* Mn3Ge (P63/mmc), at 16 GPa: PET-OMat-S (machine-learned potential) volume 11 Å³/atom
* pyrochlore La2Zr2O7: DFT (r2SCAN) volume 14 Å³/atom [observed: volume = 14.35 Å³/atom (diffraction)]